1. TiTa2W2Cr [C2/m], +2.4% uniaxial strain along [100]: PBEsol DOS within ~0.2 eV of E$_F$ 0.441 states/eV per atom, strain energy per atom 7.544 meV/atom, σ$_{uniaxial}$ (tensile > 0) 6.309 GPa
2. β-Si$_3$N$_4$ [P6$_3$/m], at a pressure of 6 GPa: CHGNet 0.3.0 (machine-learned potential) volume 10.3 Å³/atom; vs experiment: Si3N4 (P63/m) at ambient pressure: volume = 10.39 Å³/atom (200 K, diffraction)
3. MoNbN$_2$ [P-6m2]: MACE-MPA-0 (machine-learned potential) volume 10.5 Å³/atom
4. Sn$_3$N$_4$ [I-43d]: GLLB-SC electron effective mass m* 0.13 m_e
5. Y$_3$Ag$_2$HgMg$_3$ [Amm2]: PBEsol volume 22.8 Å³/atom
6. TiNbN2 [C2/m]: PET-OMAD-S (machine-learned potential) formation energy per atom -1.58 eV/atom
7. ordered Sn$_{1.5}$Ge$_{0.5}$SiN$_4$ [Pm], under biaxial strain of +1% in the (100) plane: revPBE+D3(BJ) calculated direct band gap 1.160 eV
8. Zr$_4$HfCN$_4$ [R3m]: PBE (remark: doubtful: it includes the strain energy of another functional's geometry) formation energy per atom -1.66 eV/atom